- Bi2OS2 [P4/nmm], sheet, 1 layer: optB88-vdW calculated smallest direct gap 0.983 eV [measured: bulk Bi2OS2 (tetragonal layered, CeOBiS2 type, P4/nmm): band gap = 0.99 eV (powder, diffuse reflectance)]
- Ge3Si [P63mc]: PW91 (remark: doubtful: the gap is so narrow that the bands may be crossed or inverted) calculated smallest direct gap 0.100 eV
- zincblende Sn0.5Ge0.5(110), H-passivated thin film, t = 6.6 Å: PBEsol calculated smallest direct gap 0.969 eV
- ordered Cd0.5Zn0.5S0.75Te0.25(11-20) [No. 156], 4.0 Å thick film: r²SCAN calculated smallest direct gap 3.066 eV
- InAlGaAs3 [No. 20]: HSE06@PBE calculated smallest direct gap 1.282 eV
- ordered Ga0.5Al0.5Sb(010) [No. 26], 15.2 Å thick film: GLLB-SC calculated smallest direct gap 1.177 eV
- Ga3PAsSb(11-20) [No. 156], 8.1 Å thick film: PBE calculated smallest direct gap 1.315 eV
- ordered Mg0.2Cd0.2Zn0.6Se [No. 44]: r²SCAN calculated smallest direct gap 1.773 eV